First-principles data

## O8 Pb1 Si2 Sn1 (P2/m, No. 10)
DFT (PBEsol) results
remark: doubtful
orientationally averaged electronic relative permittivity ε_r,∞: 4.955
directionally averaged long-wavelength refractive index: 2.226

## Sc3Al3P2O6 (C2/m)
EV93 results
orientationally averaged electronic relative permittivity ε_r,∞: 7.244
directionally averaged long-wavelength refractive index: 2.692

## Bi1 O6 Sb1 Sr1 (P312, No. 149), +3% uniaxial strain along [11-20]
DFT (LDA) results
orientationally averaged electronic relative permittivity ε_r,∞: 3.988
directionally averaged long-wavelength refractive index: 1.997

## chalcopyrite copper aluminium diselenide (I-42d, No. 122), -1% biaxial strain in the (100) plane
DFT (PBEsol) results
remark: doubtful
orientationally averaged electronic relative permittivity ε_r,∞: 8.329
directionally averaged long-wavelength refractive index: 2.886
measured: unstrained CuAlSe2 (I-42d): electronic permittivity 6.3 (298 K, from refractive index squared); unstrained CuAlSe2 (chalcopyrite, I-42d): refractive index 2.6

## As1 Sb1 Sc2 Se6 (Pm, No. 6)
N12 results
remark: doubtful
orientationally averaged electronic relative permittivity ε_r,∞: 14.36
directionally averaged long-wavelength refractive index: 3.789

## P1 Sb1 Si1 Zn1 (Cc, No. 9)
DFT (r2SCAN) results
remark: doubtful
orientationally averaged electronic relative permittivity ε_r,∞: 12.24
directionally averaged long-wavelength refractive index: 3.499

## Ba3 Nb2 O9 Sr1 (P-3m1, No. 164)
DFT (r2SCAN) results
orientationally averaged electronic relative permittivity ε_r,∞: 4.227
directionally averaged long-wavelength refractive index: 2.056
optical birefringence (extraordinary minus ordinary): -0.082

## Br5 Ca1 Cl1 Mg1 Tl2 (P1, No. 1)
DFT (PBEsol) results
orientationally averaged electronic relative permittivity ε_r,∞: 4.019
directionally averaged long-wavelength refractive index: 2.005

## CsRbLi2Br4 (Amm2)
DFT (PBEsol) results
orientationally averaged electronic relative permittivity ε_r,∞: 2.845
directionally averaged long-wavelength refractive index: 1.687

## ordered KTa0.75Nb0.25O3 (Im-3m, No. 229)
DFT (r2SCAN) results
orientationally averaged electronic relative permittivity ε_r,∞: 5.108
directionally averaged long-wavelength refractive index: 2.260
optical birefringence (extraordinary minus ordinary): 0.000
measured: KTa0.75Nb0.25O3 (alloy, Pm-3m): refractive index 2.2587 (at 633 nm)

## bismuth niobate (Cmc2_1, No. 36), +1.5% uniaxial strain along [010]
r²SCAN+D3(BJ) results
orientationally averaged electronic relative permittivity ε_r,∞: 5.859
directionally averaged long-wavelength refractive index: 2.420

## Bi2 In1 Sb1 Se6 (Pm, No. 6)
DFT (PBEsol) results
remark: doubtful
orientationally averaged electronic relative permittivity ε_r,∞: 16.14
directionally averaged long-wavelength refractive index: 4.018

## ordered Al1.5In0.5SSe2 (P1, No. 1)
DFT (PBEsol) results
orientationally averaged electronic relative permittivity ε_r,∞: 6.262
directionally averaged long-wavelength refractive index: 2.502

## Al4 As4 Cd1 Te1 (R3m, No. 160)
DFT (PBEsol) results
remark: doubtful
orientationally averaged electronic relative permittivity ε_r,∞: 9.863
lattice thermal conductivity at room temperature, averaged over x, y and z: 8.252 W/m·K
lattice contribution to the thermal conductivity normal to the c axis at room temperature: 11.23 W/m·K
c-axis κ_lat at room temperature: 2.302 W/m·K
average lattice thermal conductivity of the isotopically pure crystal at room temperature: 8.276 W/m·K
directionally averaged long-wavelength refractive index: 3.141

## RbAuI2 (P63/mmc)
DFT (r2SCAN) results
orientationally averaged electronic relative permittivity ε_r,∞: 2.507
directionally averaged long-wavelength refractive index: 1.583
optical birefringence (extraordinary minus ordinary): 0.321

## Al1 B2 Ga1 In1 N5 (Cm, No. 8)
r²SCAN+D3(BJ) results
orientationally averaged electronic relative permittivity ε_r,∞: 5.490
directionally averaged long-wavelength refractive index: 2.343